Simulation summary

W₄MoN₅ (Amm2, no. 38) (+2% uniaxial strain along [010]) was studied in DFT (PBE), where its distance from Mo to its farthest first-shell neighbor equals 2.233 angstrom and its average lateral strain equals -0.457 %.
Si₃Sb₄ (P6₃/m, no. 176) was studied in DFT (PBEsol), where its unit-cell edge length a equals 10.82 angstrom, its length of lattice vector c equals 4.331 angstrom, its density equals 4.321 g/cm³, its average nearest-neighbor distance ⟨d_NN⟩ equals 2.619 angstrom and its minimum distance from Si to any other atom equals 2.602 angstrom.
Within LDA (VWN), SnGe3Se4 (Pm) is found to have an effective mass of electrons of 0.22 m_e.
Within PBE+D3(BJ), MoReS₂Se₂ (P3m1, no. 156) (at 1.5 GPa) is found to have a calculated band gap E_g of 0.00 eV.
HfTe₂ (P3̄m1, no. 164) was studied in PBE+D3(BJ), where its min. optical phonon freq. at Γ (imag. as negative) equals 102.9 cm-1.
Within DFT (PBE), Zr₂NbN₃ (P3̄m1, no. 164) (+2.4% biaxial strain in the (11-20) plane) is found to have a calculated band gap E_g of 0.00 eV.
Within DFT (PBE), La₂Ag₃Pd₃Al₄ (Amm2, no. 38) is found to have an average volume per atom of 19.6 Å³ per atom.
Within HSE06@PBE, CdZnF₄ (Cmmm, no. 65) (at 12 GPa) is found to have a calculated band gap E_g of 5.40 eV.
Nb₃Mo₃PtAl (R3, no. 146) (-2% uniaxial strain along [0001]) was studied in DFT (PBE), where its average lateral strain equals 0.731 %.
HfGeN₂ (P4/mmm, no. 123) was studied in PET-OMat-S (machine-learned potential), where its average volume per atom equals 11.9 Å³ per atom.
TeCrO6 (Pm) (on the lattice of WCrO6) was studied in HSEsol, where its calculated band gap E_g equals 1.83 eV.
Within GFN1-xTB (tight binding), Al₄NP₂As (R3m, no. 160) is found to have an elastic stiffness constant C44 of 25.93 GPa.
Within DFT-LDA, rock-salt SnSe (Fm3̄m, no. 225) is found to have a bulk modulus B_0 of 60 GPa. As measured, SnSe (GeS-type orthorhombic (Phase I), Pnma) has a bulk modulus of 39.8 GPa (powder, 300 K, EOS fit to synchrotron XRD P-V data).
Ge₃SiO₈ (Cmmm, no. 65) (+0.5% biaxial strain in the (001) plane) was studied in r2SCAN meta-GGA, where its distance from Ge to its farthest first-shell neighbor equals 1.926 angstrom and its (001) out-of-plane strain equals -0.280 %.
Pd₃Cu (Cmmm, no. 65) (+1.6% biaxial strain in the (001) plane, other dimensions held) was studied in DFT (PBEsol), where its average nearest-neighbor distance ⟨d_NN⟩ equals 2.706 angstrom, its minimum first-shell coordination distance d_min of Cu equals 2.706 angstrom and its distance from Cu to its farthest first-shell neighbor equals 2.735 angstrom.
Within PBE+D3, La2LuAlO6 (C2/m) is found to have an average volume per atom of 12.9 Å³ per atom.
ScAlO₃ (R32, no. 155) (-2% uniaxial strain along [0001]) was studied in DFT (PBEsol), where its average volume per atom equals 10.0 Å³ per atom. Experiment gives unstrained ScAlO3 (Pnma) a volume of 9.30 Å³/atom (283 K, diffraction).
Within DFT (PBE), a sheet of BiInSe3 (+3.6% uniaxial strain in its plane, at right angles to a shortest lattice vector, other dimensions held) is found to have a calculated band gap E_g of 0.75 eV.
Within DFT (PBEsol), Ni₂Cu (P3̄m1, no. 164) is found to have a density of 9.374 g/cm³, an average nearest-neighbor distance ⟨d_NN⟩ of 2.456 angstrom, a unit-cell edge length a of 2.463 angstrom, a length of lattice vector c of 24.41 angstrom and a ⟨d_NN⟩ (Ni site, 12-fold coordination) of 2.466 angstrom.
HfZr2TiO8 (P-42m) (-0.75% biaxial strain in the (001) plane) was studied in DFT (PBEsol) (remark: doubtful), where its effective mass of electrons equals 2.55 m_e.
K2NiF4-type Sr₂MnO₄ (+1.6% biaxial strain in the (001) plane) was studied in r2SCAN+rVV10, where its net magnetization equals 0.00 Bohr magnetons per atom.
SiSb (P6₃/mmc, no. 194) was studied in PET-OMat-S (machine-learned potential), where its average volume per atom equals 27.0 Å³ per atom.
Within r2SCAN+D3(BJ), a sheet of Ga2SeS is found to have an effective mass of electrons of 0.22 m_e.
Fe₃TeO₆ (R3, no. 146) (+1.5% uniaxial strain along [0001], other dimensions held) was studied in DFT (PBE), where its mean density of states in a window of roughly ±0.2 eV centred on E_F equals 0.741 states/eV per atom, its spin polarization ratio near the Fermi energy equals -35.96 %, its maximum atom-resolved spin moment equals 3.661 Bohr magnetons, its strain energy equals 1.306 meV/atom and its σ_uniaxial (tensile > 0) equals 2.678 GPa.
Within DFT (PBEsol), B1 CdO (at 4 GPa) is found to have an average volume per atom of 12.7 Å³ per atom. When CdO (Fm-3m) at ambient pressure is measured, the volume is 12.94 Å³/atom (diffraction).
rock-salt ZnS (Fm-3m) was studied in DFT-LDA, where its Fermi-surface average of v_F equals 4.182 10⁵ m/s.
CrWMoC2 (R3m) was studied in PET-OMat-S (machine-learned potential), where its bulk modulus B_0 equals 275 GPa.
Sc₂BiFeO₆ (Cm, no. 8) (+2% biaxial strain in the (001) plane) was studied in PBE+U, where its net magnetization equals 0.50 Bohr magnetons per atom.
Within DFT (PBE), Li₁₆Ta₂N₈O (R3̄, no. 148) (+1.5% biaxial strain in the (0001) plane) is found to have a hole conductivity effective mass (directional harmonic mean) of 2.843 m_e, a strain energy of 1.848 meV/atom and an avg. in-plane stress (+ = tension) of 2.244 GPa.
Within GW (G0W0 from PBE), GaAlSb₂ (P3m1, no. 156) is found to have a calculated minimum direct band gap of 0.802 eV.
Within rev-vdW-DF2, Sn5S3Se7 (P3m1) is found to have a formation energy of -0.38 eV atom⁻¹.
ZnSnO2 (P4mm) was studied in DFT-LDA, where its calculated band gap E_g equals 1.43 eV.